Simulation summary

| Formula | Symmetry | Case | Functional | Result | experiment |
|---|---|---|---|---|---|
| tetragonal Ba1 H1 Sb1 Zn1 | P4/nmm, No. 129 | nonmagnetic calculation | DFT-PBE | density 5.61 g/cm³; cohesive energy 2.55 eV/atom; states at Fermi level 0.13 per eV per atom | - |
| hexagonal Mo1 N1 | P-6m2, No. 187 | nonmagnetic calculation | DFT (r2SCAN) | bulk modulus 369 GPa | Mo1 N1 (P63mc): bulk modulus = 345 GPa (powder, synchrotron X-ray diffraction in a diamond anvil cell) |
| monoclinic Ge2 Li1 Na3 O6 | C2/m, No. 12 | - | the RPA on the volume (on PBEsol's orbitals) | volume by the RPA 9.86 Å³ per atom | - |
| monoclinic Au1 Bi2 Rb5 | C2/m, No. 12 | - | r2SCAN+rVV10 | calculated least direct gap 0.51 eV | - |
| trigonal Br6 Pt1 V2 | P-31m, No. 162 | - | r2SCAN+U+rVV10 | largest atomic moment 2.58 μB; magnetisation 0.00 T | - |
| cubic Hf1 Ti1 V4 | F-43m, No. 216 | - | DFT-PBE | magnetic moment 0.00 μB/atom | - |
| cubic F3 Rb1 V1 | Fd-3m, No. 227 | - | r2SCAN+U | magnetic moment 0.60 μB/atom | - |
| orthorhombic Au1 La1 S1 | Pnma, No. 62 | - | r2SCAN+rVV10 | magnetic moment 0.00 μB/atom | - |
| orthorhombic Co1 P1 V1 | Pnma, No. 62 | - | DFT-PBE | density 6.82 g/cm³; energy above competing phases -151 meV/atom; cohesive energy 5.48 eV/atom; states at Fermi level 0.78 per eV per atom | - |
| orthorhombic S1 Se1 Th1 | Pnma, No. 62 | - | r2SCAN+rVV10 | energy to give off solid Se 2.60 eV per Se atom; mass that the first step gives off as Se 23.0 % | - |
| PdSnF6 | R-3 | - | DFT-PBE | volume 15.5 Å³/atom | - |
| Cs2FeO(PO4) | P21/m | - | r2SCAN+U | formation energy -2.27 eV/atom | - |